DFT results

4H-SrMnO3 in P63/mmc by a Pourbaix diagram (r2SCAN+rVV10, with tabulated energies of ions and oxides) -> highest atomic fraction in aqueous or gaseous species (excluding O and H atoms) at pH 14 over the potential range 0.6 to 1.5 V 100 %, V(O-containing solid products)/V(parent) at maximum ΔG_pbx over 0.6 to 1.5 V, pH 14 0.0, maximum aqueous decomposition free energy ΔG_pbx between 0.6 and 1.5 V at pH 14 0.12 eV per atom
MgNi3O4 in Pm-3m by a Pourbaix diagram (r2SCAN+U, with tabulated energies of ions and oxides) -> highest atomic fraction in aqueous or gaseous species (excluding O and H atoms) at pH 14 over the potential range 0.6 to 1.5 V 75 %, V(O-containing solid products)/V(parent) at maximum ΔG_pbx over 0.6 to 1.5 V, pH 14 1.5, maximum aqueous decomposition free energy ΔG_pbx between 0.6 and 1.5 V at pH 14 0.17 eV per atom